Calculated properties

LiFeAs2O7 (space group C2) by vdW-DF-C09 -> highest spin moment of any atom 4.002 μ_B [measured: ordered moment 4.28 μB (for Fe, incommensurate spiral structure, neutron powder diffraction)]
KNi2F7 (space group Cmmm) by r2SCAN meta-GGA -> highest spin moment of any atom 2.090 μ_B
SrMn2As2 (space group P-3m1), collinear AFM, moments changing sign from one (11-20) plane to the next by DFT (PBEsol) -> highest spin moment of any atom 3.580 μ_B, ΔE vs. FM start -149.0 meV per Mn atom [measured: SrMn2As2 (trigonal CaAl2Si2-type, P-3m1): ordered moment 3.6 μB (for Mn, neutron diffraction)]
Mg3Co5O8 (space group P3m1) by DFT (PBEsol) (remark: not the ground state) -> highest spin moment of any atom 2.514 μ_B
Na2MnZnBi2 (space group P-4m2) by DFT (PBE) -> highest spin moment of any atom 3.898 μ_B
Sc3FeSi2 (space group Pnma) by DFT (PBE) -> highest spin moment of any atom 0.000 μ_B
BaSrFe4Se6 (space group Amm2), spins ferromagnetic by HSE06 hybrid DFT -> highest spin moment of any atom 3.469 μ_B
Cd2FeGaO5 (space group Cc) by PBE+U -> highest spin moment of any atom 4.260 μ_B